A15 V3Sn in Pm-3n
functional: RPA@r²SCAN
ΔEf: -0.18 eV atom⁻¹
experimental value: formation enthalpy -66.9 kJ/mol (cubic, 298 K)

PdGaCl6 in P-1
functional: PBEsol
ΔEf: -0.68 eV atom⁻¹

AlIrSc in P-62m, No. 189
functional: HSE06
remark: doubtful: it includes the strain energy of another functional's geometry
ΔEf: -1.05 eV atom⁻¹

Al8Fe6IrPt in I4/mmm, No. 139
functional: PET-OMat-S (machine-learned potential)
ΔEf: -0.50 eV atom⁻¹

ordered HfTe0.5Se0.5 in P-6m2, No. 187
functional: AM05
ΔEf: -0.90 eV atom⁻¹

fct FePt
functional: LDA
ΔEf: -0.15 eV atom⁻¹
experimental value: formation enthalpy -45.9 kJ/mol, or -0.238 eV per atom (give or take 0.02)

AgCo2Cu in P4mm, No. 99
functional: r2SCAN
ΔEf: 0.20 eV atom⁻¹

AgLa2Pd2 in Cmmm, No. 65
functional: MACE-MPA-0 (machine-learned potential)
ΔEf: -0.71 eV atom⁻¹